Calculated properties

## Cu3Au-type ScPt₃
PBE results
formation enthalpy: -1.04 eV per atom
measured: formation enthalpy = -380 kJ/mol

## cubic K₂BiTaO₆ (Fm-3m, #225)
r²SCAN+rVV10 results
formation enthalpy: -2.14 eV per atom

## B11 TiAu (P4/nmm, #129)
r2SCAN results
formation enthalpy: -0.47 eV per atom

## orthorhombic Ag₃PSe₄ (Pmn2₁, #31)
r2SCAN results
formation enthalpy: -0.16 eV per atom

## hexagonal BaLa₂Cu₆ (P6/mmm, #191)
r2SCAN results
formation enthalpy: -0.12 eV per atom

## hexagonal AlB₂N₃ (P-62m, #189)
r²SCAN+D4 results
formation enthalpy: -1.15 eV per atom

## cubic Mo₃P₇ (Im-3m, #229)
r2SCAN results
formation enthalpy: -0.32 eV per atom

## orthorhombic Ir₄Cd₂B₃ (Imm2, #44)
r²SCAN+rVV10 results
formation enthalpy: -0.22 eV per atom